Compound & Symmetry & System & Functional & Remark & Result & experimental value \\
\hline
Au4PbSiP4 & Amm2 & - & r2SCAN+SOC & - & DOS at E$_{F}$ 0.256 states/eV per atom & - \\
trigonal ordered Sn$_{0.125}$Si$_{0.875}$C & P3m1 & - & GFN1-xTB (tight binding) & - & second-order elastic constant C$_{13}$ 83.46 GPa; second-order elastic constant C$_{33}$ 429.9 GPa; second-order elastic constant C$_{44}$ 101.5 GPa; Poisson's ratio (Voigt–Reuss–Hill average) 0.239; Vickers hardness predicted by an empirical model 19.18 GPa; longitudinal sound velocity v$_{l}$ (polycrystalline) 10.00 km s⁻¹ & - \\
cubic nickel (Ni) & Fm-3m & spin polarisation off & GGA-PBEsol & doubtful & density of electronic states g(E) within roughly 0.4 eV on either side of the Fermi level 2.116 states/eV per atom & - \\
orthorhombic SrScSn$_{2}$Si$_{2}$ & Amm2 & -1.5% (001) biaxial strain & GGA-PBEsol & doubtful & energy difference ΔE with respect to the unstrained lattice 3.831 meV atom⁻¹ & - \\
monoclinic MgSnGe$_{2}$O$_{4}$ & Cm & - & SevenNet-l3i5 (machine-learned potential) & doubtful: it includes the strain energy of another functional's geometry & ΔH$_{f}$ -1.34 eV/atom & - \\
orthorhombic W$_{2}$TiMoSe$_{8}$ & Pmm2 & under 0.5 GPa & r2SCAN+D3(BJ) & - & cell length a 3.323 angstrom; length of lattice vector b 12.79 angstrom; c lattice constant 5.803 angstrom; crystal density 7.695 g/cm^3; ⟨d$_{NN}$⟩ 2.527 angstrom; shortest W–X distance (X in the first shell) 2.521 angstrom & - \\
monoclinic In$_{3}$GaAl$_{2}$N$_{6}$ & Cm & under biaxial strain of +2.4% in the (001) plane, other dimensions fixed & HSE06@PBE & - & computed E$_{g}$ (direct) 1.776 eV & - \\
Ag2TaNbO6 & Amm2 & - & LDA & - & atomic volume 16.1 Å^3/atom & - \\
monoclinic ordered Si$_{0.5}$Ge$_{0.5}$ & Cm & - & Tersoff (force field) & - & compression modulus 86 GPa & - \\
cubic strontium manganite & - & - & LAK & not the ground state; doubtful & density of electronic states g(E) within roughly 0.2 eV on either side of the Fermi level 0.104 states/eV per atom; spin polarization near the Fermi level -37.73 % & - \\
trigonal Al$_{3}$PAs$_{2}$ & P3m1 & using the Ga$_{3}$PAs$_{2}$ cell parameters & GGA-PBEsol & - & computed E$_{g}$ (direct) 2.173 eV & - \\
orthorhombic ordered AlP$_{0.5}$As$_{0.5}$ & Pmn2$_{1}$ & - & PET-OMat-S (machine-learned potential) & - & compression modulus 74 GPa & - \\
cotunnite-type barium chloride & - & under biaxial strain of +1.5% in the (100) plane, other dimensions fixed & GGA-PBEsol & - & computed E$_{g}$ (direct) 4.980 eV & - \\
monoclinic Fe$_{5}$Co$_{2}$MnPtNi & Pm & - & optB86b-vdW & doubtful: it includes the strain energy of another functional's geometry & ΔH$_{f}$ 0.03 eV/atom & - \\
trigonal ordered In$_{0.5}$Ga$_{0.5}$P & P3m1 & under uniaxial strain of +2% in the [0001] direction, other dimensions fixed & r²SCAN & - & energy difference ΔE with respect to the unstrained lattice 4.680 meV atom⁻¹; σ$_{uniaxial}$ (tensile > 0) 3.242 GPa & - \\
monoclinic CuIn$_{2}$Al$_{3}$O$_{8}$ & Cm & - & LDA & - & ΔH$_{f}$ -2.50 eV/atom & - \\
Ba2CaTi3O9 & Amm2 & +0.75% biaxial strain in the (001) plane & GGA-PBEsol & - & harmonic average of the effective mass of holes over crystal directions 1.249 m_e & - \\
rhombohedral ordered Sn$_{1.5}$Ge$_{1.5}$N$_{4}$ & R3 & - & GGA-PBEsol & - & computed E$_{g}$ (direct) 0.460 eV & - \\
LiAgCl2 & R3m & - & optB88-vdW & - & G$_{VRH}$ 3.99 GPa; Hill-averaged Young's modulus 11.37 GPa; second-order elastic constant C$_{11}$ 27.63 GPa; second-order elastic constant C$_{12}$ 19.24 GPa; second-order elastic constant C$_{13}$ 24.28 GPa & - \\
β-quartz germanium dioxide & - & - & RPBE & - & atomic volume 17.4 Å^3/atom & GeO2 (P42/mnm): volume 9.21 Å³/atom (diffraction) \\
orthorhombic Cd$_{3}$PAs & Cmme & - & MS2 & - & density of electronic states g(E) within roughly 0.2 eV on either side of the Fermi level 0.133 states/eV per atom & - \\
β-silicon nitride & - & -1% (0001) biaxial strain & PBE+D3 & - & computed E$_{g}$ (direct) 4.394 eV & unstrained Si3N4 (Fd-3m): band gap 5.05 eV \\
orthorhombic Fe$_{4}$CdB$_{4}$Pb & Cmmm & - & r²SCAN & - & density of electronic states g(E) within roughly 0.2 eV on either side of the Fermi level 0.611 states/eV per atom; spin polarization near the Fermi level -42.58 %; max. atomic spin moment m$_{s}$ 1.826 μB & - \\
rhombohedral TaSiC$_{2}$ & R3m & - & MACE-MPA-0 (machine-learned potential) & - & atomic volume 12.4 Å^3/atom & - \\
tetragonal CuAuSn & I4/mmm & -4.5% (110) biaxial strain & GGA-PBE & - & out-of-plane strain ε$_{⊥}$ for the (110) orientation 8.141 % & - \\
orthorhombic ordered AlAs$_{0.125}$P$_{0.125}$Sb$_{0.75}$ & Amm2 & +3.6% [001]/[100] shear strain & GGA-PBEsol & doubtful & harmonic average of the effective mass of holes over crystal directions 0.337 m_e & - \\
monoclinic Cs$_{3}$La$_{3}$Si$_{2}$Cl$_{4}$ & Cc & - & GGA-PBE & - & crystal density 3.577 g/cm^3; ⟨d$_{NN}$⟩ 3.072 angstrom; cell length a 9.325 angstrom; length of lattice vector b 13.78 angstrom; c lattice constant 15.02 angstrom; β (conventional cell) 102.8 degrees & - \\
rhombohedral CaZn$_{3}$O$_{4}$ & R3m & - & GGA-PBEsol & - & ΔH$_{f}$ -1.77 eV/atom & - \\
WMoS4 & - & sheet & vdW-DF & - & ionization potential (IP) 5.86 eV & - \\
trigonal GaAl$_{2}$As$_{3}$ & P3m1 & +1% (0001) biaxial strain & GGA-PBEsol & without LO-TO splitting & highest phonon wavenumber at q = 0 (without LO–TO splitting) 366 cm⁻¹ & - \\
tetragonal ScPb$_{2}$TaO$_{6}$ & P4/mmm & - & GGA-PBE & - & minimum optical phonon frequency ω$_{min}$ at the Γ point (imaginary modes negative) -142.9 cm⁻¹ & - \\
alpha-lithium nitride & - & under biaxial strain of +1% in the (0001) plane, other dimensions fixed & GGA-PBEsol & - & computed E$_{g}$ (direct) 1.267 eV & - \\